First-principles data

Compound & Symmetry & Case & Method & Remark & Net magnetic moment [μB/atom] & measured \\
\hline
TaVO4 & F222 & - & HSE06 & not the ground state & 0.00 & - \\
Mn4TiHf & F-43m & - & PBEsol+SOC & - & 0.40 & - \\
chromium silicon tritelluride (CrSiTe3) & R-3 & uniaxial [1-100] strain of +1.6% & HISS & - & 0.60 & unstrained CrSiTe3 (R-3): saturation moment per atom = 0.572 μB (single crystal, 2 K, SQUID magnetometry) \\
VS2 & R-3m & - & PBEsol+SOC & - & 0.15 & - \\
TaFeF6 & Fm-3m & - & LDA+U & - & 0.38 & - \\
VMg3O4 & P2/c & under biaxial strain of -1.2% in the (100) plane & mTASK & - & 0.00 & - \\
WMnBaO6 & P312 & +2% strain along the [11-20] axis, no transverse cell relaxation & HSEsol & - & 0.33 & - \\
Sr2VWO6 & Fm-3m & - & HSE06 & not the ground state & 0.30 & - \\